Calculated properties

yttrium thallium bromide YTlBr4 [Cmmm], (010) surface, 15.7 Å film | PET-MAD-S 1.6 (machine-learned potential) | γ_surf: 0.04 J/m2
hafnium zirconium nitride HfZrN2 [P-3m1], bismuth on the hafnium site (BiHf), 1 in 8 | SevenNet-l3i5 (machine-learned potential) | energy of substitution: 6.77 eV
SnSi3 [P-4m2] | rSCAN | calculated band gap: 0.00 eV
InAlAs2 [P-3m1], (10-10) surface, 6.7 Å film | r²SCAN | mean nearest-neighbour distance: 2.653 Å | height difference between the highest and lowest nuclei in the film: 5.545 Å | smallest interatomic separation: 2.586 Å
SnGeSSe3, aluminum on the germanium site (AlGe) in a sheet, 16.7% Al | r²SCAN | calculated largest energy gap near the Fermi level: 0.507 eV | calculated energy gap between occupied and unoccupied states: 0.000 eV
MoFePt2 [P4/mmm], (110) surface, 3.8 Å film | GGA-PBEsol | magnetization M: 0.88 μB/atom
ilmenite-type nickel titanium oxide | GGA-PBEsol | volume per atom: 9.8 Å3/atom [lab value: volume 10.08 Å³/atom (diffraction)]
indium metal (In), slab model of the (110) surface, about 10 Å thick, with Ag for the outermost In | GGA-PBEsol | mean nearest-neighbour distance: 2.801 Å | thickness excluding van der Waals radii: 6.792 Å | nearest-neighbor distance between a substituted site and the rest of the film: 2.801 Å
Ti3C2F [P-4m2], nitrogen on the carbon site (NC), 25% N | LDA | electronic density of states near the Fermi level (within about 0.4 eV): 0.759 states/eV per atom
MgZnO2 [P3m1], (11-20) surface, 4.9 Å film | PBE+D3(BJ) (remark: doubtful: it includes the strain energy of another functional's geometry) | γ_surf: 1.41 J/m2
Mg2SnSiN4 [C2], gallium on the silicon site (GaSi), 1 in 4 | GGA-PBE | net spin magnetic moment per cell: 0.999 μ_B | largest atomic spin magnetic moment: 0.178 μ_B
indium aluminum carbide InAl3C3 [P-6m2], nitrogen on the carbon site (NC) (4-fold site), 16.7% N | PBE+D3 | electronic density of states near the Fermi level (within about 0.4 eV): 0.230 states/eV per atom
CuAl3 [R-3m], (11-20) surface, 7.1 Å film | GGA-PBE | work function: 4.14 eV
tungsten molybdenum selenide WMo3Se8 [P-6m2], neutral vacant selenium site (VSe) (site 1 of 4), 36-atom cell, from the pure elements | rev-vdW-DF2 | formation energy: 3.06 eV
rhombohedral indium sesquioxide(0001) surface, 9.7 Å film | r²SCAN | ionisation energy: 6.55 eV [lab value: In2O3 (Ia-3): ionisation energy 8.15 eV]
Sc3Ga2N5 [C2/m] | GGA-PBE | hole conductivity effective mass (directional harmonic mean): 0.460 m_e
HfTiN [Pmn21], neutral N interstitial, 24-atom cell | GGA-PBE | largest displacement magnitude among host-lattice atoms: 0.178 Å
half-Heusler MgCuSn, lithium on the magnesium site (LiMg), 1 in 8 | r²SCAN | cell length a: 6.163 Å | ⟨d⟩ from the doped site to its 4 NNs: 2.670 Å | change in average atomic volume: -0.667 %
antifluorite dirubidium telluride [Fm-3m], phosphorus on the tellurium site (PTe), 1 in 8 | PW91 | calculated largest energy gap near the Fermi level: 1.241 eV | calculated energy gap between occupied and unoccupied states: 0.000 eV [lab value: undoped Rb2Te (phase not stated): band gap 3.3 eV]
niobium monophosphide (NbP) [P-6m2], (11-20) surface, 10.0 Å film | GGA-PBE | γ_surf: 2.33 J/m2
Al3AsSb2 [P-4m2], neutral vacant antimony site (VSb) (site 3 of 3), 24-atom cell | RPBE (remark: doubtful) | net spin magnetic moment per cell: 0.332 μ_B | largest atomic spin magnetic moment: 0.073 μ_B
double perovskite Ba2MgWO6 [Fm-3m], neutral Ba vacancy, 30-atom cell | r²SCAN (remark: doubtful) | net spin magnetic moment per cell: 1.998 μ_B | largest atomic spin magnetic moment: 0.182 μ_B
intermetallic CoNiAl2 [P2/m] | PET-OMat-S (machine-learned potential) | ΔEf: -0.33 eV atom⁻¹
zinc cadmium telluride ZnCdTe2 [I-42d], (110) surface, 6.7 Å film | GGA-PBEsol | ionisation energy: 5.25 eV